First-principles data

Formula	Symmetry	Theory	Mean atomic volume [A^3/atom]	experiment
LiNiFeO4	C2/c, No. 15	r2SCAN+U	10	-
Rb2HgPdBr6	I4/mmm, No. 139	r2SCAN+rVV10	32	-
CaBe2N2	P-3m1, No. 164	r2SCAN	9	CaBe2N2 (I4/mcm): volume 10.64 Å³/atom (diffraction)
RbYBr4	C2/c	r2SCAN+rVV10	44	-
B32 NaTl	-	r2SCAN	26	volume 25.97 Å³/atom (diffraction)
HfZr4C4	I4/m, No. 87	r2SCAN	14	-
ScTiSn	I4/mmm, No. 139	r2SCAN	22	-
DyIr6B4	Pmmm	r2SCAN	14	-
FeAl3	P42/mnm, No. 136	r2SCAN+rVV10	15	-
Ni4Pt5	I4/mmm, No. 139	r2SCAN+rVV10	13	-
Pb2TiO4	Pnma, No. 62	r2SCAN	18	-
Ge5As2Te8	P-3m1, No. 164	r2SCAN+rVV10	27	-
BN	F-43m, No. 216	HSE06	6	volume 5.91 Å³/atom (diffraction)
NiSc8Al7F48	R-3, No. 148	r2SCAN	13	-
Ag12GaAl11Se12S12	P1, No. 1	r2SCANh	23	-
Ca16Al24Cr3NbO64	I-4, No. 82	r2SCAN	15	-